formula  space group  system  functional  volume [Å³ per atom]  lab value
Sr$_3$NbSn$_2$O$_9$  P$\bar{3}$m1  -  AM05  14  -
BaPdAlSi2  I4mm  -  optB88-vdW  21  -
La$_2$AsTe  R3m  -  SCAN+rVV10  32  -
LaYSc2Au4Ga4  C2/m  -  DFT (PBEsol)  20  -
IrRu5CrTi  Amm2  external pressure of 16 GPa  TM  13  -
LuCuO$_2$  P6$_3$/mmc  ε$_{biax}$ = -1% in the (10$\bar{1}$0) plane  r2SCAN+D3(BJ)-ATM  14  -
Zr5MoN6  P-6m2  -  MS-PBEl  12  -
Ag4HF3  Pm-3m  -  DFT (r2SCAN)  14  -
CaIrPtSi$_2$  I$\bar{4}$m2  -  MACE-MPA-0 (machine-learned potential)  17  -
Ga$_7$As$_2$Sb$_5$  R3m  -  DFT (r2SCAN)  27  -
Mg$_2$Cd$_2$Hg$_2$Te$_3$S$_3$  C2  -  DFT (r2SCAN)  29  -
Zr$_3$NbGa$_2$N$_2$  P3m1  -  BEEF-vdW  16  -
Pt2RhSc  P4/mmm  uniaxial strain ∥ [100]: -1%  HISS  15  -
wurtzite-kesterite Cu$_2$ZnSiS$_4$  -  ε$_{biax}$ = -1.2% in the (100) plane  DFT (PBEsol)  17  unstrained Cu2ZnSiS4 (Pmn21): volume = 18.26 Å³/atom (296 K, diffraction)
YSc$_5$AlN$_7$  R3m  -2% uniaxial deformation along [1$\bar{1}$00]  DFT (PBEsol)  11  -
Zr$_2$N$_2$Se  P6$_3$/mmc  ε$_{biax}$ = -0.5% in the (0001) plane  DFT (r2SCAN)  15  -
AgAl$_4$  I4/mmm  -  DFT (r2SCAN)  16  -
Ti2Pt2NiCuAl2  P-4m2  -3% uniaxial strain along [001]  DFT (r2SCAN)  14  -
TaAlRu$_3$  Cmcm  -  OFR2  14  -
Pt$_3$In$_4$  R$\bar{3}$m  -  DFT (r2SCAN)  20  -
LaPt$_2$Al$_2$B  P4/mmm  -  DFT (r2SCAN)  18  -
AgGaSiSe$_4$  I$\bar{4}$  -  DFT (PBEsol)  24  -
SnGeSTe  Pm  +0.5% biaxial strain in the (100) plane  optB86b-vdW  28  -
IrPdCuAl  F$\bar{4}$3m  -  DFT (PBEsol)  13  -